DFT results

crystal  symmetry  case  theory  remark  result  measured
Co4Pd3Pt  I4/mmm  -  GGA-PBEsol  -  density of states N(E) averaged over approximately EF ± 0.2 eV 1.171 states/eV per atom; spin polarization P close to the Fermi level -74.74 %; maximum local spin moment 1.852 μ_B; M_orb for the most magnetic atomic species 0.106 μ_B  -
Fe3Se4  C2/m  -1% uniaxial strain along [100]  GGA-PBEsol  -  density of states N(E) averaged over approximately EF ± 0.2 eV 0.891 states/eV per atom; spin polarization P close to the Fermi level -14.36 %; maximum local spin moment 1.019 μ_B; E(ε) − E(0) 0.394 meV/atom; uniaxial stress (+ tensile, − compressive) -0.772 GPa  unstrained Fe3Se4 (monoclinic Cr3S4 type, C2/m): ordered moment 2.89 μB (powder, for Fe, 4.2 K, neutron diffraction)
Ag4BiPt4  I4/mmm  -  HSE12s  -  density of states N(E) averaged over approximately EF ± 0.2 eV 0.335 states/eV per atom  -
BiSbTe3  C2/m  -  rev-vdW-DF2  -  density of states N(E) averaged over approximately EF ± 0.2 eV 0.039 states/eV per atom  -
Mn4Ni5  I4/mmm  -  HSE06  not the ground state; doubtful  density of states N(E) averaged over approximately EF ± 0.2 eV 0.506 states/eV per atom  -
Ca6Mg2CN  P4/mmm  -  r²SCAN  -  density of states N(E) averaged over approximately EF ± 0.2 eV 0.824 states/eV per atom  -
AuHfZn4  P6/mmm  -  PBEsol+SOC  -  density of states N(E) averaged over approximately EF ± 0.2 eV 0.365 states/eV per atom  -
HfSn2Te6  C2/m  -1.5% uniaxial strain along [001], other dimensions held  LDA  doubtful  density of states N(E) averaged over approximately EF ± 0.2 eV 0.530 states/eV per atom  -
AgCo4Ru5  P4/mmm  uniaxial strain ∥ [100]: +2%  vdW-DF-C09  -  density of states N(E) averaged over approximately EF ± 0.2 eV 1.294 states/eV per atom; spin polarization P close to the Fermi level -7.84 %; maximum local spin moment 0.842 μ_B  -
TaV6Zr  Amm2  at the lattice parameters of ZrTaNb6  HSEsol  doubtful: a control may not isolate what it is meant to, or may not be quite as described  density of states N(E) averaged over approximately EF ± 0.2 eV 0.713 states/eV per atom  -
CrRuTa2  P4/mmm  -  GGA-PBEsol  -  density of states N(E) averaged over approximately EF ± 0.2 eV 0.384 states/eV per atom; mean magnitude of the group velocity on the Fermi surface 3.724 10⁵ m/s; arithmetic mean of the Voigt and Reuss shear moduli 105.8 GPa; Hill-averaged Young's modulus 279.8 GPa; elastic constant C11 465.6 GPa; elastic constant C12 163.6 GPa  -
Ba2Sr2Zn  I4/mmm  -  GGA-PBEsol  -  density of states N(E) averaged over approximately EF ± 0.2 eV 1.159 states/eV per atom  -